DFT results

Calculations on the (11-20) surface of Ge4 Pd2 Pt1 [R-3m] (3.9 Å thick film) with DFT (r2SCAN) yield a vacuum work function of 4.85 eV.

Calculations on Co1 La2 Si2 [C2/m] with DFT (r2SCAN) yield a calculated density of 5.861 g/cm^3, a mean nearest-neighbour distance of 2.626 angstrom, a lattice parameter a of 11.13 angstrom, a b of 4.157 angstrom, a lattice parameter c of 10.83 angstrom and a conventional unit-cell parameter β of 117.4 deg.

Calculations on TiVSnS6 [R3] with r2SCAN+rVV10 yield an average DOS within approximately ±0.2 eV of the Fermi level of 0.309 states/eV per atom.

Calculations on a (100) film of Bi1 Br1 Mg1 S2 (roughly 13 angstroms thick, using the ordered phase's crystallographic axes, outermost bismuth atoms replaced by lanthanum) with DFT (r2SCAN) yield a calculated VBM–CBM gap of 1.95 eV.

Calculations on Al4 Fe3 [C2/m] with HSE03 yield a calculated VBM–CBM gap of 0.00 eV.

With DFT (r2SCAN), we obtain for a neutral Si-site vacancy (V_{Si}) (site 5 of 5) in Si11 Sn1 [P31m] (periodic cell with 36 atoms) (remark: doubtful) a net magnetic moment of the simulation cell (spin only) of 0.499 Bohr magnetons and a highest spin magnetic moment among all atomic sites of 0.117 Bohr magnetons.

With DFT (PBEsol), we obtain for the (110) surface of Au2 Ba1 [I41/amd] (6.3 Å thick film) an average DOS within approximately ±0.2 eV of the Fermi level of 0.181 states/eV per atom.

Calculations on the (110) surface of F2 Fe1 [C2/m] (6.5 Å thick film) with DFT (r2SCAN) (remark: not the ground state) yield a net spin moment of 1.33 μ_B/atom.

Calculations on B4 O7 Sr1 [Pmn21] with DFT (r2SCAN) yield a calculated largest eigenvalue gap in the neighborhood of the Fermi level of 8.013 eV and a calculated HOMO-LUMO energy gap ΔEHL of 8.013 eV. Measurements on it find an optical gap of 10.33 eV (orthorhombic Pmn21, optical absorption edge).

With HSEsol, we obtain for the (010) surface of Hg1 Te3 Zn2 [Cc] (13.2 Å thick film) a calculated minimum direct band gap of 1.778 eV.

Calculations on B on the Ga site (B_{Ga}) in Al1 Ga2 In3 Sb6 [P-4m2] (1 out of 4) with DFT (r2SCAN) yield a calculated HOMO-LUMO energy gap ΔEHL of 0.161 eV.

Calculations on a neutral Mg vacancy (site 2 of 5) in Mg15Sb [P-6m2] (48-atom cell, Sb-rich) with PET-OMat-S (machine-learned potential) yield a formation energy E_f of 0.79 eV.